Crystal; Symmetry; System; experimental value; Theory; Result
hexagonal AuCo4In3; P-6m2, no. 187; at 5 GPa; -; PBE; "density of states within about 0.2 eV of the Fermi level 0.965 states/eV per atom; spin polarisation near the Fermi level -62.50 %; largest spin moment on one atom 1.856 μB"
rocksalt ZrN; Fm-3m, no. 225; -; bulk modulus = 248 GPa; PBE; bulk modulus 250 GPa
rhombohedral InGaO3; R-3, no. 148; uniaxial [1-100] strain of -0.5%; -; PET-OMat-S (machine-learned potential); "energy relative to the unstrained cell 0.188 meV/atom; uniaxial stress, positive in tension -1.033 GPa"
gamma-TiAl; P4/mmm; at 9 GPa; -; PBEsol; volume 14.8 Å³/atom
orthorhombic BN; Fmm2, no. 42; biaxially strained by +2.4% in the (010) plane, cell otherwise fixed; -; GFN1-xTB (tight binding); "energy relative to the unstrained cell 33.35 meV/atom; mean in-plane stress, positive in tension 22.60 GPa"
tetragonal ZrNbCN; P4/mmm, no. 123; -; -; r2SCAN; bulk modulus 281 GPa
ScInN2; P4/mmm; -; -; PBEsol; volume 11.9 Å³/atom
wurtzite ZnO; P63mc; -; band gap = 3.4 eV (0 K); PBE0@PBE; theoretical smallest direct gap 3.310 eV
tetragonal ZnSn3O4; P4mm, no. 99; -; -; r2SCAN; hole mass (harmonic mean over directions) 0.845 m_e
double perovskite Sr2InTaO6; -; -; volume = 13.35 Å³/atom (diffraction); MACE-MPA-0 (machine-learned potential); volume 13.9 Å³/atom
Mo4SSe6Te; Pm; -; -; PBE+D3(BJ); hole mass (harmonic mean over directions) 1.068 m_e
orthorhombic Ta3W2N5; Amm2, no. 38; -; -; LDA; volume 10.2 Å³/atom